First-principles data

formula; space group; experiment; method; volume [Å³ per atom]
NbRu; P4/nmm, No. 129; NbRu (P4/mmm): volume 15.88 Å³/atom (diffraction); PET-OMAD-S (machine-learned potential); 15.6